Calculated properties

Ir6NiGa5, (001) film, about 13 Å thick ({110} on the underlying cubic axes), with In for the outermost Ga by TM → magnetic moment 0.12 μB per atom
RhCoZnSn(110) surface in F-43m, no. 216, 4.3 Å thick layer by DFT-PBEsol → magnetic moment 0.24 μB per atom
Rh5Co in P-3m1, (10-10) surface, 6.9 Å film by DFT-PBEsol → magnetic moment 0.36 μB per atom
NaNdSe₂ in R-3m, no. 166 by MS1 → magnetic moment 0.75 μB per atom
Ni₂Cu₃Ag₃Al₂ in Pm, no. 6 by WC → magnetic moment 0.04 μB per atom
CrSb₃Se₈ in R-3m, no. 166 by vdW-DF-C09 → magnetic moment 0.16 μB per atom
TiMn₂O₆(10-10) surface in P-31m, no. 162, 8.3 Å thick layer by DFT-HSE06 (remark: not the ground state) → magnetic moment 0.67 μB per atom
Rh2CoRu5Ni4 in Cm by r²SCAN+rVV10 → magnetic moment 0.54 μB per atom
K₂AgNiBr₆(10-10) surface in R-3, no. 148, 4.2 Å thick layer by DFT-PBEsol → magnetic moment 0.30 μB per atom
CeSb in Fm-3m by DFT (LDA) → magnetic moment 0.37 μB per atom; vs measured: saturation moment per atom 1 μB (field-aligned paramagnetic phase above the 1/3 plateau, single crystal, SQUID magnetometry)
CrSi in P4/nmm, (001) surface, 10.3 Å film by DFT (LDA) → magnetic moment 0.53 μB per atom
Fe₂Sb₃(10-11) surface in R-3c, no. 167, 10.4 Å thick layer by DFT-HSE06 → magnetic moment 0.96 μB per atom
BaCoTe₂O₈(100) surface in C2/m, no. 12, 8.5 Å thick layer by mTASK → magnetic moment 0.42 μB per atom
Mn₂CoS₂O₄ in Cm, no. 8 by r²SCAN+rVV10 → magnetic moment 0.72 μB per atom
CoC₄N₂H₈O₄ in C2/m, no. 12, 2D sheet, 2-layer by HISS → magnetic moment 0.16 μB per atom
Co₃PdNi(11-20) surface in R3m, no. 160, 6.4 Å thick layer by DFT-HSE06 (remark: doubtful: the run may have ended in a false, metastable or unconverged electronic or spin state) → magnetic moment 1.46 μB per atom